DFT results

Calculations on Sb2Te3 (R-3m, No. 166) with CHGNet 0.3.0+D3(BJ) (machine-learned potential) yield a softest optical mode frequency at q = 0 (negative if unstable) of 14.52 cm^-1. Calculations on Nd2FeHgGe2 (Pnma) with DFT-PBE yield a formation enthalpy of -0.51 eV per atom. Calculations on Co2Ga6Ho3 (Pmmn, No. 59) with DFT-PBE yield a unit-cell parameter a of 5.544 Å, a b-axis length of 9.016 Å and a c-axis length of 7.941 Å. Calculations on Al2InN6Sc3 (C2/m, No. 12) with PBE0 yield a theoretical E_g of 2.67 eV. With PW91, we obtain for O4SiTi (I-4, No. 82) a formation enthalpy of -2.90 eV per atom. Calculations on C4TaTi4W3 (Cm, No. 8) ((001) in-plane biaxial strain of +1%) with DFT-PBEsol yield a cell volume per atom of 12.7 Å³ per atom. With DFT-PBEsol, we obtain for Cd5S2SeTe2 (R3m, No. 160) (ε_[0001] = -2.25%, uniaxial) (remark: doubtful: the gap is so narrow that the bands may be crossed or inverted) a theoretical E_g of 0.07 eV. Experimentally, Rh (Fm-3m) at ambient pressure has a volume of 13.75 Å³/atom (diffraction). With GFN1-xTB (tight binding), we obtain for fcc Rh (pressurized to 6 GPa) a cell volume per atom of 13.8 Å³ per atom. In the lab, Pb2Se2VO8Cl (monoclinic) at ambient pressure shows a density of 5.926 g/cm³ (calculated from X-ray cell). In the lab, Pb2Se2VO8Cl (P21) shows a = 8.333, b = 5.317, c = 10.71 Å (single crystal, 293 K, single-crystal X-ray diffraction, on the paper's own axes). With DFT-r2SCAN, we obtain for Pb2Se2VO8Cl (P21) (at 2 GPa) a unit-cell parameter a of 8.230 Å, a b-axis length of 5.261 Å, a c-axis length of 10.54 Å, a ρ of 6.144 g/cm^3, an average nearest-neighbor distance ⟨d_NN⟩ of 1.901 Å and a minimum first-shell distance around O of 1.640 Å. With DFT-PBEsol, we obtain for AlCo2Pt (Pmmm, No. 47) ((100) in-plane biaxial strain of -0.8%) a maximum first-shell Co–neighbour separation r_max of 2.670 Å and an out-of-plane strain ε_⊥ for the (100) orientation of 0.562 %. Calculations on HgMgNaNd (F-43m, No. 216) (ε_[001] = +2%, uniaxial) with DFT-PBEsol (remark: not the ground state) yield a ρ of 6.220 g/cm^3, an average nearest-neighbor distance ⟨d_NN⟩ of 3.240 Å, a minimum first-shell distance around Nd of 3.240 Å, a maximum first-shell Nd–neighbour separation r_max of 3.240 Å and an average Poisson strain of -0.844 %. Calculations on CGePb2 (R3m, No. 160) (at the lattice parameters of Sn2CGe) with PBE+SOC yield a DOS within ~0.2 eV of E_F of 0.206 states/eV per atom and an average Fermi velocity of 4.838 10⁵ m/s.